Calculations on tetragonal NiCu₂Zn intermetallic (space group P4/mmm) (uniaxial [001] strain of -1.5%) with r²SCAN yield a V/N of 11.5 Å^3/atom. As measured, unstrained NiCu2Zn (P4/mmm) has a volume of 12.01 Å³/atom (diffraction).
With PET-OMat-S (machine-learned potential), we obtain for tetragonal cerium copper germanide CeCu₂Ge₂ (space group I4/mmm) (+2.25% biaxial strain parallel to (001)) a V/N of 18.0 Å^3/atom.
With GGA-PBE, we obtain for tetragonal tantalum tungsten chromium nitride Ta₃W₂Cr₃N₄ (space group P4mm) (at 6 GPa) a V/N of 11.2 Å^3/atom.
Calculations on defect chalcopyrite cadmium gallium selenide (-1% biaxial strain parallel to (110)) with r²SCAN yield a V/N of 25.8 Å^3/atom. In the lab, unstrained CdGa2Se4 (I-4) shows a volume of 25.28 Å³/atom (diffraction).
With MEAM (force field), we obtain for hcp Pt (space group P63/mmc) a V/N of 15.0 Å^3/atom. Measurements on Pt (Fm-3m) find a volume of 15.08 Å³/atom (diffraction).
With EAM (force field), we obtain for MoFe2Al (space group Fm-3m) a V/N of 13.7 Å^3/atom.
Calculations on rhombohedral manganese cobalt tin oxide MnCoSn₂O₆ (space group R3) with rigid-ion Morse (force field) (remark: not the ground state) yield a V/N of 11.5 Å^3/atom.
With PET-MAD-S 1.6 (machine-learned potential), we obtain for monoclinic GeSi₂N₄ (space group Pm) a V/N of 11.0 Å^3/atom.
Calculations on TiCo2Al (space group P4/mmm) (-2.4% uniaxial strain along [001]) with SevenNet-0 (machine-learned potential) yield a V/N of 12.3 Å^3/atom.
Calculations on monoclinic In₄GaP₃Sb₂ (space group Cm) with GGA-PBEsol yield a V/N of 27.5 Å^3/atom.
With PET-OMat-S (machine-learned potential), we obtain for orthorhombic CaCO₃ (calcium carbonate) (space group Pnma) a V/N of 12.9 Å^3/atom. Measurements on it find a volume of 12.53 Å³/atom (diffraction).
With MACE-MPA-0+D3(BJ) (machine-learned potential), we obtain for tetragonal ScTaO₄ (scandium tantalate) (space group I4̄m2) a V/N of 13.3 Å^3/atom.
Calculations on hexagonal ordered Pt₂Ge₀.₅Si₀.₅ (space group P6̄m2) (at 6 GPa) with MACE-MPA-0 (machine-learned potential) (remark: doubtful: it relaxed to a cell whose proportions differ from the given one's by over 8%) yield a V/N of 14.8 Å^3/atom.
Calculations on silicon-II with GGA-PBEsol yield a V/N of 15.1 Å^3/atom. In the lab, Si (Fd-3m) shows a volume of 20.02 Å³/atom (298 K, diffraction).
Calculations on tetragonal lanthanum iron silicide LaFeSi (space group P4/nmm) (uniaxial [110] strain of +0.5%) with GGA-PBE yield a V/N of 20.4 Å^3/atom.
Calculations on Al (aluminum) (-1% biaxial strain parallel to (001)) with MEAM (force field) yield a V/N of 16.4 Å^3/atom. Experiment gives unstrained Al (Fm-3m) a volume of 16.60 Å³/atom (diffraction).
Calculations on orthorhombic barium calcium titanium oxide BaCaTi₂O₆ (space group Amm2) with PBEsol+U yield a V/N of 12.2 Å^3/atom.
Calculations on orthorhombic barium iron vanadium oxide Ba₂FeVO₆ (space group Pmm2) with PET-OMat-S (machine-learned potential) yield a V/N of 13.4 Å^3/atom.
Calculations on γ-indium monoselenide (space group R3m) (-0.5% biaxial strain parallel to (0001)) with PBE+D3(BJ) yield a V/N of 29.1 Å^3/atom.
With rev-vdW-DF2, we obtain for Sn2Ge2SeTe3 (space group Pm) (-0.75% uniaxial strain along [100]) a V/N of 28.9 Å^3/atom.
Calculations on RuCu (space group Pm-3m) with GGA-PBEsol yield a V/N of 12.4 Å^3/atom.
With GGA-PBE, we obtain for trigonal tantalum hafnium molybdenum carbide TaHfMoC₃ (space group P3m1) a V/N of 11.3 Å^3/atom.
Calculations on orthorhombic SnSi₂O₆ (space group C222) with MACE-MPA-0+D3(BJ) (machine-learned potential) yield a V/N of 16.2 Å^3/atom.
With GGA-PBE, we obtain for orthorhombic ScPb₂AsO₆ (space group Imm2) a V/N of 12.7 Å^3/atom.
Calculations on orthorhombic silver copper oxide AgCuO (space group Cmme) (at 10 GPa) with PBE+D3(BJ) (remark: doubtful: it relaxed to a cell whose proportions differ from the given one's by over 8%) yield a V/N of 12.1 Å^3/atom.
Calculations on monoclinic LuSbAs (space group C2) (uniaxial [010] strain of -1.5%) with PET-OMat-S (machine-learned potential) yield a V/N of 23.9 Å^3/atom.
With SevenNet-0 (machine-learned potential), we obtain for hexagonal zinc scandium oxide Zn₂Sc₂O₅ (space group P6₃/mmc) a V/N of 12.7 Å^3/atom.
With SevenNet-0 (machine-learned potential), we obtain for orthorhombic RhCuAl₄ intermetallic (space group Cmmm) a V/N of 16.6 Å^3/atom.
Calculations on rhombohedral PbSnPBi (space group R3m) with GGA-PBE yield a V/N of 35.0 Å^3/atom.
Calculations on orthorhombic Ga₂HfZrP₄F₂ (space group Imm2) with PET-OMAD-S+D3(BJ) (machine-learned potential) yield a V/N of 18.3 Å^3/atom.
Calculations on rhombohedral ordered In₀.₅Al₀.₅N (space group R3̄m) with PET-OMat-S (machine-learned potential) yield a V/N of 10.7 Å^3/atom.
With PET-MAD-S 1.6 (machine-learned potential), we obtain for Ti12In2TlSn (space group P-6m2) (+1.5% uniaxial strain along [0001]) a V/N of 18.1 Å^3/atom.